Computed values

PHF4 (space group Cmcm, No. 63); HSE; computed least direct gap: 9.62 eV
Pd2HfS6 (space group P-3m1, No. 164); r2SCAN+rVV10; shear modulus: 28 GPa; Young's modulus: 70 GPa
Zn2GaTaN4 (space group I-4), (102) surface; r²SCAN (remark: may be polar); surface energy: 2.0 J/m²
BeZn2GeP2Se2 (space group P-4m2, No. 115); r²SCAN; mean linear thermal expansion at 300 K in the full quasi-harmonic approximation by r2SCAN: 7.4 10⁻⁶/K; share of the positive part of the expansion at 300 K that modes with a negative Grüneisen parameter cancel, by r2SCAN: 4 %
NbMoO4 (space group P-421m, No. 113); r2SCAN+DMFT at 600 K with no U on the anions, paramagnetic, at long wavelengths; long-wave refractive index by DMFT: 2.87
LiScSi (space group Pnma, No. 62); r²SCAN; net moment: 0.0 μB per atom
VCrAlB2 (space group Cmcm, No. 63); r²SCAN; net moment: 0.0 μB per atom
(01-11)-oriented Ba3Sc2IrO9 surface (space group P-3m1, No. 164); r²SCAN (remark: may be polar); surface energy: 1.2 J/m²
(11-3)-oriented Hf2ON2 surface (space group P1, No. 1); r2SCAN+rVV10; surface energy: 1.7 J/m²
MgCN2 (space group R-3m, No. 166); r²SCAN; energy of formation: -0.8 eV per atom [observed: formation enthalpy -61 kcal/mol (298 K)]
(102)-oriented SrCaMn2Bi2H2 surface (space group P4mm, No. 99); r²SCAN (remark: may be polar); surface energy: 0.6 J/m²
Mg2CdZnS4 (space group I-42m, No. 121); r²SCAN; computed least direct gap: 2.91 eV
BaMo6O12 (space group R-3, No. 148); r²SCAN; energy of formation: -2.2 eV per atom
PbBiSbTe (space group R3m, No. 160); r²SCAN; energy of formation: -0.2 eV per atom
Li3Lu6Ag3Mg20S32 (space group R32, No. 155); r²SCAN; bulk modulus: 74 GPa
BeGaBO4 (space group R-3, No. 148); HSE; computed band gap: 6.3 eV
Pt6SbAsTe2 (space group R3m); phonons alone in PBEsol, at 300 K, with spin-orbit coupling; phonon-limited resistivity at 300 K, with spin-orbit coupling: 25.33 μΩ cm; mean free path of electrons at 300 K, with spin-orbit coupling: 7.2 nm
Co3Ge2Sb (space group P6/mmm); r²SCAN; bulk modulus: 169 GPa
In2Te (space group P-3m1), spin-orbit: if heavy; Ziman's formula (on r2SCAN's electron-phonon coupling, with PBEsol's spin-orbit correction); rise of the phonon-limited resistivity with temperature at 300 K in r2SCAN, with any correction for spin-orbit coupling: 0.339 % per K
HoScNi (space group Pnma, No. 62); r²SCAN; Fermi velocity: 2.27 10⁵ m/s
CuAl2Si2As5 (space group C2, No. 5); r²SCAN; energy above competing phases: 31 meV/atom; cohesive energy: 3.77 eV/atom
zinc-blende GaAs (space group F-43m, No. 216); HSEsol; computed least direct gap: 1.42 eV; computed band gap with spin-orbit coupling: 1.30 eV; density: 5.39 g/cm³; energy above competing phases: -450 meV/atom [observed: band gap 1.4 eV (300 K), band gap 1.42 eV (zincblende, 300 K, spectroscopic ellipsometry), density 5.3 g/cm³ (zincblende, 300 K)]
RbSc2TaO6 (space group R-3, No. 148), gap: HSE06, wavelength: 589, thickness: 500; r2SCAN with independent particles and HSE06's gap; spread of the onset of absorption between polarisations: 0.02 eV; absorption coefficient at 589 nm: 0.00 per μm; limiting solar efficiency of a film 500 nm thick: 0.0 %; electronic permittivity by independent particles: 3.14; Abbe number: 38.9
bixbyite In2O3 (space group Ia-3); r²SCAN; electronic permittivity: 4.32; lowest optical vibration at Γ: 98 cm⁻¹; highest vibration at Γ, with the longitudinal shift: 620 cm⁻¹; mean frequency of the polar vibrations: 348 cm⁻¹ [observed: electronic permittivity 3.95]
LiIn2MoF6 (space group Fm-3m, No. 225); r2SCAN+U; shear modulus: 11 GPa; Young's modulus: 30 GPa
CoGaB2O6 (space group C2/c, No. 15); r2SCAN+U; net moment: 0.0 μB per atom
La3MnON4 (space group I4/mcm); r2SCAN+U; largest atomic moment: 1.60 μB; magnetisation: 0.00 T; lead of parallel spins over the best other order: -18 meV per magnetic atom
LiSi3As3 (space group Cmc21, No. 36); HSE; computed band gap: 1.2 eV
MnTe2 (space group P-3m1, No. 164); r²SCAN; net moment: 1.0 μB per atom
Mn2B2H (space group I41/amd, No. 141); r²SCAN (remark: the magnetic order is undecided); net moment: 0.0 μB per atom
Zr6TiN6H2 (space group R3m, No. 160); isotropic Eliashberg theory in r2SCAN; superconducting temperature by isotropic Eliashberg theory: 0.0 K
Ta3B4 (space group Immm), (141) surface; r²SCAN; work function: 4.0 eV